DFT results

GdCrF6 in #225 by r2SCAN+U => maximum on-site magnetic moment 6.84 μ_B, magnetization 0.33 T, energy by which FM order is favored over the best competing order -3 meV per magnetic atom
Li3MnO4 in Pmn21 by r2SCAN+U => maximum on-site magnetic moment 1.58 μ_B, magnetization 0.28 T, energy by which FM order is favored over the best competing order 1 meV per magnetic atom
RbTlF2 in #227 by DFT-r2SCAN => theoretical E_g^dir 4.15 eV
GdCoSi in P4/nmm by DFT-r2SCAN => shear modulus μ 63 GPa, Young's modulus 153 GPa
BaSe in Cmcm by r2SCAN+rVV10 => volume per atom 33 A^3/atom [experiment: BaSe (Fm-3m): volume 35.94 Å³/atom (diffraction)]
TbMn2Ge2 in #139 by DFT-PBE => heat of formation -0.5 eV per atom
SmMgSb in #63, non-spin-polarized by DFT-r2SCAN => calculated density 5.94 g/cm3, density of states at the Fermi level 0.399 per eV per atom
Bi2NpO6Cl in #147, non-spin-polarized by r2SCAN+rVV10 => heat of formation -1.8 eV per atom